First-principles data

rev-vdW-DF2 gives an atomically thin sheet of β-H2NiO2 (3 ML) a net moment of 0.40 μB per atom. DFT (LDA) gives a (100)-oriented surface of titanium dioxide-B (slab thickness = 11.6 Å) (remark: doubtful: it includes the strain energy of another functional's geometry) a surface energy of 1.80 J/m². Experimentally, TiO2 (rutile, P42/mnm) has a mean surface energy of 2.2 J/m² (calorimetry). DFT-PBEsol gives a (001)-oriented surface of perovskite barium zirconium sulfide in #62 (slab thickness = 3.5 Å) a theoretical smallest direct gap of 0.645 eV. Experimentally, bulk BaZrS3 (Pnma) has a band gap of 1.92 eV (single crystal, 295 K, band-to-band photoluminescence). DFT-r2SCAN gives RbHg4As3 in P4/mmm a density of states within about 0.4 eV of the Fermi level of 0.342 states/eV per atom.